C5H5NICl (P-1): calculated and measured properties

Volume. Measurements give 14.76 Å³/atom (295 K, diffraction) and 14.42 Å³/atom (295 K, diffraction). Calculations give 13.51 Å³/atom with r²SCAN+rVV10.